DFT results

Formula	Space group	System	measured	Theory	Remark	Result
NbWS2Se2	#187	W_Nb^× center, 24-atom supercell, referenced to the pure elements	-	GGA-PBE	doubtful: it includes the strain energy of another functional's geometry	defect formation enthalpy ΔH_f 0.60 eV
Li2ZnGe(110) surface	#216	thickness t = 10.8 Å	-	LDA	-	D(E) averaged from about 0.2 eV below to about 0.2 eV above E_F 0.144 states/eV per atom
infinite-layer CaCuO2	-	-	a = 3.853, c = 3.177 Å (powder)	GGA-PBEsol	-	unit-cell parameter a 3.817 Å; lattice parameter c 3.150 Å
CdCuF4	#140	Cr_Cu center, 1/4 substitution	-	PBE+U	-	calculated energy of the lowest unoccupied state relative to the highest occupied state 0.698 eV
HfZrTiN3	P3m1	P substituting for N (next to 3 Hf and 3 Zr), 16.7% P	-	LDA+SOC	-	D(E) averaged from about 0.4 eV below to about 0.4 eV above E_F 0.362 states/eV per atom
IrPt7	#65	Ag_Ir center, 1/4 substitution	-	GGA-PBEsol	-	D(E) averaged from about 0.4 eV below to about 0.4 eV above E_F 1.414 states/eV per atom
Sc2TeSe	P3m1	I substituting for Te (site 2 of 3), 1 in 9	-	r²SCAN	doubtful: it includes the strain energy of another functional's geometry	substitutional energy 1.02 eV
Al6P5N	#157	C_P center (site 1 of 2), 1/15 substitution	-	mBJ	-	calculated largest E_g near the Fermi energy 2.261 eV; calculated energy of the lowest unoccupied state relative to the highest occupied state 0.000 eV
ScBC(11-20) surface	#194	thickness t = 4.4 Å	-	PET-OMat-S (machine-learned potential)	-	specific surface energy 2.00 J m⁻²
titanium(IV) oxide(001) surface	#62	thickness t = 13.6 Å	bulk TiO2 (phase not stated): band gap = 3.0 eV (298 K)	r²SCAN	-	calculated bandgap 3.08 eV
AgGaNBr(11-20) surface	#160	thickness t = 8.3 Å	-	r²SCAN	-	specific surface energy 0.37 J m⁻²
zirconium silicon telluride	#129	-	-	GGA-PBE	doubtful: it includes the strain energy of another functional's geometry	formation energy per atom -0.79 eV/atom
sinoite (disilicon dinitride oxide)	-	-	-	HSE06@PBE	-	calculated largest E_g near the Fermi energy 6.504 eV; calculated energy of the lowest unoccupied state relative to the highest occupied state 6.504 eV
KFeSe2	#15	-	ordered moment = 3 μB (for Fe, moment perpendicular to chain)	r²SCAN	-	largest atomic spin magnetic moment 3.335 μ_B
TaW2MoN4	#38	C_N center (next to 2 Ta and 4 W), 25% C doping	-	SCAN	-	D(E) averaged from about 0.4 eV below to about 0.4 eV above E_F 0.349 states/eV per atom
ZrTiSi2	#31	-	-	GGA-PBEsol	-	lowest zone-center optical phonon frequency (negative if imaginary) 159.9 cm^-1
Zn2SSe	#156	-	-	r2SCAN+D3(BJ)	-	formation energy per atom -0.91 eV/atom
TiNi2Al3	#164	-	-	GGA-PBE	-	D(E) averaged from about 0.4 eV below to about 0.4 eV above E_F 0.768 states/eV per atom
C40 VSi2	P6422	-	-	GGA-PBEsol	-	D(E) averaged from about 0.2 eV below to about 0.2 eV above E_F 0.582 states/eV per atom
TiTaCoAl3	#38	-	-	MACE-MPA-0 (machine-learned potential)	-	atomic volume 15.1 A^3/atom
Heusler Co2MnSi(110) surface	#225	thickness t = 7.9 Å	-	GGA-PBEsol	-	mean nearest-neighbour (NN) spacing 2.349 Å; slab thickness between the outermost nuclei 6.114 Å; minimum interatomic distance 2.287 Å
HfZrN2I2	R3m	neutral Zr vacancy, 24-atom cell, from the pure elements	-	PBE+D3(BJ)	doubtful	defect formation enthalpy ΔH_f 9.41 eV
GaLuO3	#161	-	-	GGA-PBEsol	-	C44 68.45 GPa; highest Gamma-point phonon wavenumber of the calculated cell 644.4 cm^-1; VRH Poisson's ratio 0.305; longitudinal acoustic velocity (polycrystalline average) 5.394 km/s; aggregate shear-wave velocity V_S 2.855 km/s; θ_D^el 425.9 K
CsGaS2-mC16(001) surface	-	thickness t = 5.5 Å	-	PBE+D3(BJ)	-	VBM depth below vacuum 4.95 eV
Ag3NbS4	#215	-	-	GGA-PBE	-	formation energy per atom -0.54 eV/atom
skippenite (Bi2Se2Te)	-	2D sheet, 1-layer	-	PBE0@PBE	-	VBM depth below vacuum 6.57 eV
α-caesium lead bromide	-	-	volume = 40.45 Å³/atom (diffraction)	PBE+D3(BJ)	-	atomic volume 41.7 A^3/atom
Ir2RhAl3	P-3m1	-	-	LAK	-	formation energy per atom -1.10 eV/atom
Ba3HfTi2O9	#25	Va_O^× center (site 3 of 6), 30-atom supercell, referenced to the pure elements	-	GGA-PBE	-	defect formation enthalpy ΔH_f 5.48 eV
aluminum orthotantalate(010) surface	#15	thickness t = 10.0 Å	-	RPBE	-	conduction band minimum below the vacuum level 3.54 eV
SrCaH4	Pmn21	(100) surface, 3.7 Å film	-	PET-OMat-S+D3(BJ) (machine-learned potential)	-	specific surface energy 0.69 J m⁻²
TiWTaC3(11-20) surface	#156	thickness t = 4.6 Å	-	GGA-PBEsol	-	mean nearest-neighbour (NN) spacing 2.093 Å; slab thickness between the outermost nuclei 3.243 Å; minimum interatomic distance 2.035 Å